First-principles data

EuZnIn in No. 44 (under biaxial strain of +1.6% in the (001) plane) was studied in GGA-PBEsol, where its lattice constant a equals 4.817 angstrom, its b-axis lattice constant equals 7.618 angstrom, its lattice constant c equals 7.929 angstrom, its theoretical density equals 7.583 g/cc, its mean nearest-neighbour distance equals 2.907 angstrom and its shortest In–X distance (X in the first shell) equals 2.733 angstrom.
Ti2TeSe in P-6m2 was studied in RPA@r2SCAN, where its ΔE_f equals -0.96 eV/atom.
Mn2Ag2AsS6 in No. 15 was studied in GGA-PBEsol, where its electronic density of states near the Fermi level (within about 0.4 eV) equals 0.390 states/eV per atom and its spin polarization ratio near the Fermi energy equals -51.20 %.
Ni7Sn in P-6m2 was studied in GGA-PBEsol, where its ΔE_f equals -0.05 eV/atom.
Within r²SCAN, Ti3Cu in No. 221 is found to have a lowest zone-centre optic mode frequency (negative when imaginary) of 153.8 cm⁻¹.
Within HSE, Sc6MoO12 in No. 148 is found to have a computed smallest direct gap of 4.071 eV, a Voigt–Reuss–Hill shear modulus of 81.28 GPa, an E_VRH of 211.9 GPa, an elastic constant C11 of 271.9 GPa, an elastic constant C12 of 137.7 GPa and an elastic constant C13 of 119.2 GPa.
HfPt2S6 in No. 162 was studied in LDA, where its hole conductivity effective mass (directional harmonic mean) equals 0.677 m_e, its Voigt–Reuss–Hill shear modulus equals 11.12 GPa, its E_VRH equals 30.69 GPa, its elastic constant C11 equals 117.5 GPa and its elastic constant C12 equals 49.52 GPa.
Within optB88-vdW, ordered Mg0.75Hg0.25S in No. 215 is found to have a K_0 of 57 GPa.
Within MGGAC, PrNi5 in No. 191 (under biaxial strain of +2.4% in the (0001) plane) (remark: doubtful: the cells may differ in a second way, such as a distortion that only some of them made, so their differences needn't come from the stated change) is found to have an electronic density of states near the Fermi level (within about 0.2 eV) of 0.710 states/eV per atom.
Within LAK, Sn3O4 in No. 14 (uniaxial strain ∥ [001]: +1.5%, transverse dimensions constant) is found to have a hole conductivity effective mass (directional harmonic mean) of 2.261 m_e.
Within r2SCAN+D4, Zn3CuS4 in No. 215 is found to have an electronic density of states near the Fermi level (within about 0.2 eV) of 0.618 states/eV per atom.
Within GGA-PBEsol, Sc2O3 in No. 12 is found to have a hole conductivity effective mass (directional harmonic mean) of 2.509 m_e.
Au2AgZn in No. 123 was studied in r2SCAN+D3(BJ) (remark: doubtful: it includes the strain energy of another functional's geometry), where its ΔE_f equals -0.16 eV/atom.
AuSb in No. 11 was studied in GGA-PBEsol, where its theoretical density equals 12.10 g/cc, its mean nearest-neighbour distance equals 2.814 angstrom, its lattice constant a equals 4.162 angstrom, its b-axis lattice constant equals 3.899 angstrom, its lattice constant c equals 5.628 angstrom and its conventional-cell β equals 106.7 degrees.
Within r²SCAN, MgAgZn2Se4 in No. 42 is found to have a lattice constant a of 7.987 angstrom, a b-axis lattice constant of 7.990 angstrom, a lattice constant c of 12.24 angstrom, a theoretical density of 4.924 g/cc and a mean nearest-neighbour distance of 2.483 angstrom.
Within r2SCAN+rVV10, HfZrVS6 in No. 156 (remark: doubtful: it includes the strain energy of another functional's geometry) is found to have a ΔE_f of -1.55 eV/atom.
Within GGA-PBEsol, Hf6Ga2B in No. 123 is found to have a ΔE_f of -0.29 eV/atom.
ZrTeS2 in No. 6 (under biaxial strain of +2% in the (001) plane) was studied in OFR2, where its computed E_gap equals 0.26 eV.
Within OFR2, FeAu in No. 166 (FM state) is found to have an electronic density of states near the Fermi level (within about 0.4 eV) of 0.888 states/eV per atom, a spin polarization ratio near the Fermi energy of -68.50 % and a max. atomic spin moment m_s of 2.919 μ_B. Experimentally, FeAu (P4/mmm) has an ordered moment of 2.5 μB (film, for Fe).
Within PBEsol+SOC, Fe2AlB2 MAB phase (+5.4% shear deformation between [100] and [001]) is found to have an electronic density of states near the Fermi level (within about 0.2 eV) of 0.515 states/eV per atom, a max. atomic spin moment m_s of 1.202 μ_B and a highest atom-resolved orbital moment m_L in absolute value of 0.005 μ_B. As measured, unstrained Fe2AlB2 (Cmmm) has an ordered moment of 1.22 μB (for Fe, 5 K, SQUID saturation magnetization per Fe atom).
Within r²SCAN, V7Rh in No. 139 is found to have a lattice constant a of 4.209 angstrom, a lattice constant c of 11.93 angstrom, a theoretical density of 7.217 g/cc and a mean nearest-neighbour distance of 2.549 angstrom.
CaAuSb in P63mc (+1.6% biaxial strain in the (10-10) plane) was studied in PET-OMat-S (machine-learned potential), where its ΔE vs. the undeformed cell equals 2.740 meV/atom and its direction-averaged in-plane stress σ_ip (positive for tension) equals 1.081 GPa.
Within GGA-PBEsol, Co3Pd4Ni in No. 25 (uniaxial strain ∥ [010]: +1%, transverse dimensions constant) is found to have a net magnetic moment μ of 0.99 μ_B/atom.
SrAu3 in No. 166 was studied in PET-OMat-S (machine-learned potential), where its mean atomic volume equals 24.7 A^3/atom.
VCo2Si3 in No. 160 (uniaxial strain ∥ [0001]: +1.5%, transverse dimensions constant) was studied in vdW-DF2, where its electronic density of states near the Fermi level (within about 0.2 eV) equals 0.438 states/eV per atom.
spinel ZnGa2O4 (+1.6% [001] uniaxial strain) was studied in r²SCAN, where its ΔE vs. the undeformed cell equals 1.272 meV/atom and its uniaxial stress (tension positive) equals 2.527 GPa.
PdCuSn6 in No. 148 was studied in MACE-MPA-0 (machine-learned potential) (remark: without LO-TO splitting), where its ω_max(Γ) equals 178 cm⁻¹.
Within r2SCAN+D3(BJ), Nb2MoSe6 in No. 12 (remark: doubtful) is found to have an electronic density of states near the Fermi level (within about 0.2 eV) of 0.284 states/eV per atom.
BaIrGa2 in No. 63 was studied in HSE, where its computed E_gap equals 0.00 eV.
Within r²SCAN, PbBeZn2Se4 in No. 156 is found to have a hole conductivity effective mass (directional harmonic mean) of 0.446 m_e.
Y3Sc3RhPbSi in No. 174 (under biaxial strain of -2.4% in the (0001) plane) was studied in GGA-PBEsol, where its ΔE vs. the undeformed cell equals 9.143 meV/atom and its direction-averaged in-plane stress σ_ip (positive for tension) equals -2.509 GPa.
Ni2AgCu6Sn3 in No. 44 (under 10 GPa) was studied in r²SCAN, where its mean atomic volume equals 13.3 A^3/atom.